Crystal & Symmetry & System & Theory & Remark & Atomic volume [Å^3/atom] & measured \\
\hline
Co7 Mn1 & P4/mmm, tetragonal & +2.4% biaxial strain in the (001) plane & PET-OMat-S (machine-learned potential) & - & 11.3 & - \\
Al1 Ga3 Sb4 & P3m1, trigonal & - & LDA & - & 27.8 & - \\
Bi1 Sb3 Se1 Te5 & R3m, rhombohedral & -1.5% uniaxial strain along [001] & PBE+D3(BJ) & - & 30.8 & - \\
ZnTe & F-43m & +3.6% biaxial strain in the (001) plane & PBE & - & 30.4 & unstrained ZnTe (F-43m): volume 28.22 Å³/atom (diffraction) \\
spinel V3O4 & - & - & PBE & not the ground state & 10.7 & - \\
Al1 In1 N6 Sc2 Y2 & P2/m, monoclinic & -3% biaxial strain in the (001) plane & r2SCAN & - & 11.8 & - \\
Ru2Cu3 & R-3m & - & CHGNet 0.3.0 (machine-learned potential) & - & 13.0 & - \\
C2 Si1 Zr1 & P6_3mc, hexagonal & - & PBE & - & 13.5 & - \\
Nb2Se5 & I4/mmm & at 4 GPa & AM05 & - & 35.1 & - \\
Ge7C & P3m1 & - & GFN1-xTB (tight binding) & - & 21.5 & - \\
rock-salt SnAs & Fm-3m & - & PBE & - & 24.5 & - \\
As1 O3 Pb1 & Fm-3m, cubic & - & PBEsol & - & 12.4 & - \\